DFT results

Task: estimate the HSE06 result for a (0001) film of Mn3Co (about 8 Å thick, with Ru for the outermost Co).
Answer: electron work function 5.11 eV

In the lab, bulk La2 Mn2 O3 Se2 (I4/mmm) shows an optical gap of 1.38 eV (powder, absorption onset).
Q: What does HSE06 give for the (100) facet of La2 Mn2 O3 Se2 in I4/mmm (6.0 Å film) (remark: not the ground state)?
A: The calculated band-gap energy is 0.00 eV.

Q: What does HSE06 give for a Cd-on-Na substitution (Cd_Na) in As2 Cs3 Na3 in R-3m (1 in 12)?
A: The calculated widest DOS gap near the Fermi level EF is 0.471 eV and the largest single-site spin moment (m_max) is 0.013 μ_B.

Q: What does HSE06 give for Cu4 Nb5 Si4 in I4/m?
A: The electronic DOS in a window of about ±0.4 eV centered on the Fermi energy is 0.246 states/eV per atom.

Q: What does PET-OMat-S (machine-learned potential) give for the (010) facet of As2 Ba2 Pt1 in C2/m (8.5 Å film)?
A: The E_surf is 0.57 J/m².

Q: What does MS-PBEl give for the (100) surface of La2ScTe2S2 in I4/mmm (11.9 Å film) (remark: doubtful)?
A: The electronic DOS in a window of about ±0.2 eV centered on the Fermi energy is 0.443 states/eV per atom.

Q: What does PBEsol give for the neutral Bi self-interstitial (Biᵢ) in Bi1 In2 Te1 in R-3m (28-atom cell) (remark: doubtful)?
A: The electronic DOS in a window of about ±0.4 eV centered on the Fermi energy is 0.392 states/eV per atom.

Task: estimate the HSE06 result for an In-on-Mo substitution (In_Mo) in Al3 Mo1 N6 W2 in P3m1 (1 in 4) (remark: doubtful: it includes the strain energy of another functional's geometry).
Answer: ΔE_sub 2.71 eV

Q: What does PBEsol give for the (100) facet of Sr1 Zn3 in Pmmn (8.6 Å film)?
A: The E_surf is 0.86 J/m².

Q: What does HSE06 give for N4 Si2 Sn1 in Cc?
A: The a-axis lattice constant is 6.644 Å, the b-axis length is 9.768 Å and the c is 5.812 Å.

Task: estimate the v2-sregTM result for the (100) facet of Ge1 Pt2 Sn1 in Pmmn (11.9 Å film) (remark: doubtful).
Answer: electronic DOS in a window of about ±0.2 eV centered on the Fermi energy 0.354 states/eV per atom

Task: estimate the HSEsol result for AgSbSe3 in C2/m.
Answer: electronic DOS in a window of about ±0.4 eV centered on the Fermi energy 0.369 states/eV per atom

Q: What does DSH give for a neutral Li-on-Si antisite in Li2BaSiTe4 in I-42m (32-atom cell)?
A: The calculated widest DOS gap near the Fermi level EF is 1.340 eV, the calculated energy of the lowest unoccupied state relative to the highest occupied state is 0.000 eV, the total spin magnetic moment of the cell is 3 μ_B and the largest single-site spin moment (m_max) is 0.339 μ_B.

Q: What does optB88-vdW give for the (110) surface of Y8C4Bi in C2/m (6.9 Å film)?
A: The calculated band-gap energy is 0.00 eV.

Q: What does r2SCAN give for the (10-10) surface of AlTiSiN in P63mc (12.3 Å film) (remark: doubtful: the cells may differ in a second way, such as a distortion that only some of them made, so their differences needn't come from the stated change)?
A: The electronic DOS in a window of about ±0.2 eV centered on the Fermi energy is 0.498 states/eV per atom.

Q: What does PBEsol give for the (001) surface of VW4Si10 in Fmmm (11.3 Å film)?
A: The electron work function is 4.39 eV.

Q: What does r2SCAN give for Co1 Fe4 Ni1 Sn6 in Immm?
A: The magnetization M is 0.96 Bohr magnetons per atom.

Task: estimate the PBEsol result for the (100) facet of Cu3 Ti1 in Pmmn (6.4 Å film).
Answer: electronic DOS in a window of about ±0.2 eV centered on the Fermi energy 1.013 states/eV per atom

Q: What does r²SCAN+D3(BJ) give for a P-on-Hg substitution (P_Hg) in tiemannite (mercury(II) selenide) (1 in 16)?
A: The ΔE_sub is 2.55 eV.

Q: What does HISS give for Cl3 H1 Mn1 in P-1 (remark: not the ground state)?
A: The calculated widest DOS gap near the Fermi level EF is 5.510 eV, the calculated energy of the lowest unoccupied state relative to the highest occupied state is 5.510 eV and the largest single-site spin moment (m_max) is 4.612 μ_B.

Task: estimate the TM result for a Sr-on-K substitution (Sr_K) in C2 K1 Na1 in Pnma (1 in 8) (remark: doubtful: it includes the strain energy of another functional's geometry).
Answer: ΔE_sub 0.57 eV

Task: estimate the MACE-MPA-0 (machine-learned potential) result for a Ru-on-Fe substitution (Ru_Fe) in Fe4 Hf1 Zr1 in F-43m (1 in 16).
Answer: ΔE_sub -0.10 eV

Q: What does r2SCAN give for Pb5 Sn1 Te6 in P2/m?
A: The a-axis lattice constant is 7.978 Å, the b-axis length is 4.599 Å and the c is 11.28 Å.

Q: What does HSE06 give for F4 Pd1 Zn1 in I-4?
A: The calculated widest DOS gap near the Fermi level EF is 3.775 eV and the calculated energy of the lowest unoccupied state relative to the highest occupied state is 3.775 eV.